Simulation summary

| Crystal | Symmetry | System | Method | Remark | Average volume per atom [A^3/atom] | lab value |
|---|---|---|---|---|---|---|
| NaYAs2O7 | No. 5 | uniaxially strained by +2% along [100] | PBEsol | - | 14.5 | - |
| ScGa2AlN4 | No. 25 | uniaxially strained by +2% along [100] | SevenNet-l3i5 (machine-learned potential) | - | 12.3 | - |
| MgZrRhAl | No. 216 | - | HSE06 | - | 16.5 | - |
| CdZrCu4 | F-43m | - | r2SCAN+rVV10 | - | 14.1 | - |
| VMo3Cu4Al4 | No. 107 | - | PBEsol | - | 13.7 | - |
| In3B2P2As3 | R3m | - | r2SCAN+D3(BJ)-ATM+SOC | - | 21.2 | - |
| Na5Ge2 | No. 166 | - | LDA | - | 22.1 | - |
| AuSnBi | F-43m | - | TM | - | 26.4 | - |
| Hf2ZrGeO8 | No. 82 | - | HSE06 | - | 10.8 | - |
| CdRh2In | No. 225 | - | LDA | - | 15.6 | - |
| VNbCN | No. 129 | - | PBEsol | - | 9.8 | - |
| MgCd2Zn5Te8 | No. 156 | - | PET-OMat-S+D3(BJ) (machine-learned potential) | - | 30.4 | - |
| Cu2Te | P43212 | - | HSE06 | doubtful: it relaxed to a cell whose proportions differ from the given one's by over 8% | 20.2 | - |
| Sr2Mg2Ag2Si3Ge | No. 5 | - | PET-MAD-S 1.6 (machine-learned potential) | - | 21.4 | - |
| Ag2MnGeS4 | I-4 | - | r2SCAN | - | 22.1 | - |
| InAu2Sb | No. 166 | - | r2SCAN+SOC | - | 22.7 | - |
| Ga3AlPAs3 | Pmm2 | - | PBEsol | - | 22.1 | - |
| In3GaAlSb5 | Cm | - | TM | doubtful: the cell isn't fully relaxed | 32.0 | - |
| Ca3WO6 | C2/m | - | PBEsol | - | 12.9 | Ca3WO6 (P21/c): volume = 12.91 Å³/atom (diffraction) |
| Na2HfF6 | P-62m | - | r2SCAN+D3(BJ)-ATM | - | 11.0 | - |
| InAl3N4 | No. 38 | - | r2SCAN | - | 11.6 | - |
| BaNi2Al2 | C2/m | - | MACE-MPA-0 (machine-learned potential) | - | 21.4 | - |
| LiLa2CuO2S2 | P-4m2 | -1.6% biaxial strain in the (100) plane | r2SCAN+D4 | - | 16.5 | - |
| In3GaSe2S2 | R3m | - | rev-vdW-DF2 | - | 26.9 | - |
| Si3C | No. 31 | - | Tersoff (force field) | - | 14.3 | - |
| SrAg4Sb2 | No. 166 | - | r2SCAN | - | 23.6 | volume = 23.19 Å³/atom (295 K, diffraction) |
| RbMgH2F | No. 123 | - | r2SCAN | - | 13.6 | - |
| Sc3Pt2Al | No. 71 | - | r2SCAN+SOC | - | 18.9 | - |
| BaHfN2 | I-42d | - | optB86b-vdW | - | 18.9 | - |
| SnHfSi2O8 | No. 65 | - | r2SCAN | - | 10.0 | - |
| ZrZn5 | P2/m | - | r2SCAN | - | 15.6 | - |
| MnCo | No. 221 | +3.6% (110) biaxial strain | MACE-MPA-0 (machine-learned potential) | - | 12.5 | - |